DFT results

Formula  Space group  Case  Functional  Remark  Computed minimum direct energy gap [eV]  expt.
CuNbO3  C2/m  -  AM05  -  1.280  CuNbO3 (Pc): band gap = 1.57 eV (powder, diffuse reflectance)
Ge2NiPtTi2  R3m  (11-20) surface plane, 8.1 Å thick film  BLYP  doubtful: the gap is so narrow that the bands may be crossed or inverted  0.089  -
BaCuGaP2  I-4m2  (100) surface plane, 4.0 Å thick film  PBE  -  0.528  -
orthorhombic GeS  -  2D sheet, 2L  HSE06@PBE  -  2.111  bulk GeS (Pnma): smallest direct gap = 1.59 eV (single crystal, 295 K, photoreflectance)
KScBr4  Cmmm  (010) surface, 21.2 Å film  HSE06  -  3.759  -
HfO4Sn  Cmmm  (100) surface plane, 13.5 Å thick film  HSE06@PBE  -  3.288  -
BrClCuLi  P3m1  (11-20) surface plane, 11.6 Å thick film  HSE06  -  4.040  -
Pd3Rb2Se4  Fddd  -  revPBE  -  1.047  -
monoclinic HNaO  P2_1/m  (010) surface plane, 5.1 Å thick film  PBEsol  -  2.548  -
ordered PbS0.8Se0.2  R-3m  -  PBEsol  -  0.189  -
SiO2  C2221  (110) surface, 12.9 Å film  r2SCAN  -  2.920  bulk SiO2 (P42/mnm): optical gap = 8.75 eV (single crystal, 290 K, optical absorption threshold)
NaYbS2  R-3m  (11-20) surface, 7.7 Å film  HSE06  4f levels left out  3.589  -
GeHfO4  P2_1/m  (010) surface plane, 5.8 Å thick film  HSE06@PBE  -  6.203  -
Pb3SeTe2  P-3m1  (10-10) surface plane, 7.8 Å thick film  PBEsol  -  0.633  -
Sb2Te3  Pnma  sheet, 2 layers  HSE06@PBE  -  0.973  -
Sn4S7Se  Cm  sheet, 2 layers  PBE+D3(BJ)  -  1.104  -
BN  Fmm2  2D sheet, 3L  HSE06@PBE  -  5.549  BN (hexagonal layered, P63/mmc): smallest direct gap = 6.36 eV (film, 300 K, photocurrent excitation spectroscopy)
α-SnO  P4/nmm  -  PBE+D3(BJ)  doubtful: the gap is so narrow that the bands may be crossed or inverted  1.874  smallest direct gap = 2.5 eV
Cl4K2Mg  I4/mmm  -  HSE06@PBE  -  6.608  -
MoSeTe  R3m  2D sheet, 1-layer  WC  -  1.375  -
ZrSn2Se6  C2/m  sheet, 1 layer  r2SCAN+rVV10  -  1.083  -
B4 MgO  -  (11-20) surface plane, 6.6 Å thick film  LDA  -  2.834  bulk MgO (rock salt, Fm-3m): band gap = 7.83 eV
beta-Cl2Mg  -  -  r2SCAN  -  6.178  Cl2Mg (R-3m): band gap = 9.2 eV
ilmenite LiNbO3  -  (0001) surface plane, 14.2 Å thick film  optB88-vdW  -  3.851  bulk LiNbO3 (R3c): smallest direct gap = 3.9 eV (single crystal, 298 K, direct transition)